{"compound": "PbSeO3", "space_group": "P21/m", "method": "PBE0@PBE", "calculated band gap [eV]": 4.7, "experimental value": "band gap 3.17 eV"}
{"compound": "LaAgSb2", "space_group": "P4/nmm", "system": "-1.2% biaxial strain in the (100) plane", "method": "r²SCAN", "calculated band gap [eV]": 0.0, "experimental value": "unstrained LaAgSb2 (P4/nmm): band gap 0 eV (a metal, no gap)"}
{"compound": "AsTe", "space_group": "P6_3/mmc", "system": "initialized in the wurtzite phase", "method": "GGA-PBEsol", "calculated band gap [eV]": 0.0}
{"compound": "ordered Sc0.25Al0.75N", "space_group": "Cc", "method": "r²SCAN", "calculated band gap [eV]": 4.3}
{"compound": "B20 RuSi", "system": "under 3 GPa", "method": "GW (G0W0 from PBE)", "remark": "doubtful: the step to a band edge, which was taken from another method's bands, may not hold here", "calculated band gap [eV]": 0.4, "experimental value": "RuSi (P213) at ambient pressure: band gap 0.26 eV (electrical transport)"}
{"compound": "MgZrS3", "space_group": "P1", "method": "GW (G0W0 from PBE)", "calculated band gap [eV]": 1.5}
{"compound": "tetragonal BaTiO3", "space_group": "P4mm", "system": "+2% biaxial strain in the (001) plane", "method": "GW (G0W0 from PBE)", "calculated band gap [eV]": 3.2, "experimental value": "unstrained BaTiO3 (tetragonal, P4mm): band gap 3.2 eV (approximate)"}
{"compound": "LaLuO3", "space_group": "C2/m", "method": "HSE06@PBE", "calculated band gap [eV]": 5.7, "experimental value": "LaLuO3 (perovskite, Pnma): optical gap 5.6 eV"}